We ran PET-OMat-S (machine-learned potential) on ordered In0.5Ga0.5AlS3 (Pm) and found that its mean atomic volume is 24.3 Å^3/atom. We ran PBE+D3(BJ) on ordered Bi2S1.5Te1.5 (C2/m) and found that its mean atomic volume is 30.2 Å^3/atom. We ran DFT-PBEsol on InAu3 (Pmmn) and found that its mean atomic volume is 17.9 Å^3/atom. As measured, it has a volume of 17.98 Å³/atom (diffraction). When Al2LuY3O9 (P31m) is calculated with DFT-r2SCAN, the mean atomic volume is 12.6 Å^3/atom. We ran DFT-PBEsol on half-Heusler BiNiY and found that its mean atomic volume is 21.8 Å^3/atom. We ran BLYP on B3 beryllium monosulfide and found that its mean atomic volume is 14.9 Å^3/atom. We ran PBE+D3(BJ) on PtSSe (P21/m) and found that its mean atomic volume is 18.5 Å^3/atom. We ran DFT-PBEsol on carborundum (P6_3/mmc) and found that its mean atomic volume is 8.3 Å^3/atom. As measured, SiC (R3m) has a volume of 10.33 Å³/atom (diffraction).